Calculated properties

Task: estimate the HSE06@PBE result for the (100) TlSe-type thallium indium disulfide surface (15.5 Å film).
Answer: calculated band gap 1.61 eV
Experimentally, bulk TlInS2 (monoclinic layered, C2/c) has a band gap of 2.23 eV (300 K, optical measurements).

Q: What does PBE0@PBE give for an ultrathin sheet of ordered GeAs0.5P0.5 in Cm, No. 8 (1 layer)?
A: The calculated band gap is 2.79 eV.

Task: estimate the PBEsol result for the (11-20) 2H-zinc selenide surface (8.0 Å film).
Answer: calculated band gap 2.16 eV
Measurements on bulk ZnSe (wurtzite, P63mc) find a band gap of 2.8 eV (0 K, direct).

Q: What does HSE06@PBE give for the (001) rock-salt rubidium fluoride surface in Fm-3m, No. 225 (16.8 Å film)?
A: The calculated band gap is 6.81 eV.
Measurements on bulk RbF (rock salt, Fm-3m) find a band gap of 10.3 eV (mostly low-temperature values).

Q: What does PBEsol give for the (110) face of cobalt nickel cadmium germanide (CoNiCdGe) in P4mm, No. 99 (6.0 Å film)?
A: The calculated band gap is 0.00 eV.

Task: estimate the PBEsol+D3(BJ) result for Sn2GeSi7C2 in Cm, No. 8.
Answer: calculated band gap 0.00 eV

Task: estimate the PBE result for the (10-10) WZ aluminum arsenide surface (3.5 Å film).
Answer: calculated band gap 2.39 eV
As measured, bulk AlAs (F-43m) has a band gap of 2.2 eV (0 K).

Q: What does PBE+D3(BJ) give for tungsten dioxide (WO2) in P63/mmc, No. 194?
A: The calculated band gap is 1.09 eV.

Q: What does PW91 give for the (001) surface of rock-salt TiN in Fm-3m (16.8 Å film)?
A: The calculated band gap is 0.00 eV.
Experimentally, bulk TiN (rock-salt (B1), Fm-3m) has a band gap of 0 eV (a metal, no gap).

Q: What does HSE06@PBE give for In4Al2P5As in Pm?
A: The calculated band gap is 1.83 eV.

Task: estimate the RPBE result for a (010) surface slab of yttrium scandium indium nitride (YScInN3) (about 7 Å thick (on the ordered crystal's own axes)).
Answer: calculated band gap 1.26 eV

Task: estimate the rVV10 result for the (10-10) surface of wurtzite AlN in P63mc (5.4 Å film).
Answer: calculated band gap 2.43 eV
Experimentally, bulk AlN (2H, P63mc) has a band gap of 6.2 eV (300 K).

Task: estimate the r2SCAN result for scandium aluminum indium nitride (ScAl4InN6) in C2/m, No. 12.
Answer: calculated band gap 2.93 eV

Q: What does PBEsol give for the (001) CsReN2F2 surface in C2/c, No. 15 (6.1 Å film)?
A: The calculated band gap is 1.71 eV.

Task: estimate the LDA result for the (100) face of ruthenium diboride (RuB2) in Pmmn, No. 59 (10.0 Å film).
Answer: calculated band gap 0.00 eV
Experiment gives bulk RuB2 (orthorhombic layered, puckered boron honeycomb, Pmmn) a band gap of 0 eV (metallic, no gap).

Task: estimate the HSE06@PBE result for the (11-20) ordered In0.5Al0.5N surface in P3m1, No. 156 (9.9 Å film).
Answer: calculated band gap 2.07 eV
Measurements on In0.5Al0.5N (alloy, wurtzite, P63mc) find an optical gap of 2.56 eV (film, sputtered on sapphire, degenerate n-type 10^20-10^21 cm-3, Burstein-Moss shifted).